Calculated properties

We ran WC on Co3Ru3TaTi (No. 115) and found that its DOS near EF (about ±0.2 eV) is 1.223 states/eV per atom.
When CrNbTaTiW4 (No. 166) (ordered, space group R-3m, 0% unlike pairs) is calculated with AM05 (remark: doubtful: it includes the strain energy of another functional's geometry), the E_f is 0.02 eV/atom.
When Nb2ReS8V (No. 44) is calculated with DFT (LDA), the DOS near EF (about ±0.4 eV) is 0.410 states/eV per atom.
We ran BLYP on Hf5Mn4Co (P4/mmm) (on the lattice of Hf5Ru4Co) and found that its DOS near EF (about ±0.2 eV) is 1.037 states/eV per atom, its spin polarization P close to the Fermi level is -52.67 % and its highest spin magnetic moment among all atomic sites is 0.906 μB.
We ran DFT-r2SCAN on ordered Ba0.75Sr0.25PdTe (No. 5) (remark: doubtful) and found that its reciprocal of the direction-averaged inverse hole effective mass is 0.255 m₀.
We ran PET-OMat-S (machine-learned potential) on GaO4Ta (No. 65) and found that its volume per atom is 11.3 Å³/atom.
We ran r2SCAN+rVV10 on S5SnTeW2 (No. 8) (remark: doubtful: it includes the strain energy of another functional's geometry) and found that its E_f is -0.50 eV/atom.
We ran DFT-HSE06 on CdZrCu4 (F-43m) and found that its computed band-gap energy is 0.00 eV.
When A-type Ce2O3 ((11-20) in-plane biaxial strain of -1.5%) is calculated with DFT-PBEsol (remark: doubtful), the DOS near EF (about ±0.2 eV) is 1.653 states/eV per atom.
When InSb4Te7 (No. 164) ((0001) in-plane biaxial strain of +1.6%) is calculated with r2SCAN+D3(BJ), the volume per atom is 32.4 Å³/atom.
We ran DFT-HSE06 on Mg4Ge3Se5Te2 (R3m) (-2% biaxial strain in the (0001) plane) and found that its computed minimum direct band gap is 1.500 eV, its strain energy is 7.071 meV per atom and its avg. in-plane stress (+ = tension) is -2.530 GPa.
When ordered VPtSe3.5Te0.5 (No. 156) (FM spin arrangement) is calculated with DFT-r2SCAN, the net magnetic moment μ is 0.20 μB per atom.
When C4H3OsO4P (No. 9) is calculated with DFT-PBEsol (remark: doubtful: it includes the strain energy of another functional's geometry), the E_f is -0.44 eV/atom.
We ran PBEsol+U on BeHg3Te4 (No. 160) and found that its computed band-gap energy is 0.00 eV.
We ran MACE-MPA-0 (machine-learned potential) on LaFe2Ga (P63/mmc) and found that its E_f is -0.17 eV/atom.
We ran DFT-PBEsol on MoN2Zn (No. 156) and found that its volume per atom is 9.8 Å³/atom.
We ran rev-vdW-DF2 on ordered Cs0.75Rb0.25I (No. 229) (remark: without LO-TO splitting) and found that its highest Γ-point phonon frequency is 78 cm^-1.
When AuPdV (No. 47) (uniaxial [001] strain of +2%) is calculated with OFR2, the DOS near EF (about ±0.2 eV) is 0.758 states/eV per atom.
When Mg5Si3Sr2 (No. 99) is calculated with DFT-PBEsol, the reflectance R at λ = 589 nm is 55.45 %, the optical constant n at 589 nm is 3.682, the extinction coefficient at 589 nm is 3.337, the optical constant n at 193 nm is 0.520 and the extinction coefficient at 193 nm is 1.756.
We ran DFT-PBEsol on AuSb2U (No. 129) ((001) in-plane biaxial strain of +2%) and found that its DOS near EF (about ±0.4 eV) is 1.702 states/eV per atom, its strain energy is 8.523 meV per atom and its avg. in-plane stress (+ = tension) is 2.765 GPa.
When BaHfS4Sr (No. 65) ((001) in-plane biaxial strain of +1%) is calculated with DFT-r2SCAN, the volume per atom is 27.1 Å³/atom.
When NOZr3 (No. 148) is calculated with MS0, the volume per atom is 14.4 Å³/atom.
When VRuGa (P63/mmc) is calculated with r2SCAN+rVV10, the E_f is -0.33 eV/atom.
When RhSnU (No. 189) is calculated with DFT-r2SCAN, the DOS near EF (about ±0.2 eV) is 0.878 states/eV per atom, the spin polarization P close to the Fermi level is 67.29 % and the highest spin magnetic moment among all atomic sites is 2.233 μB. When it is measured, the ordered moment is 2.1 μB (for U, neutron scattering).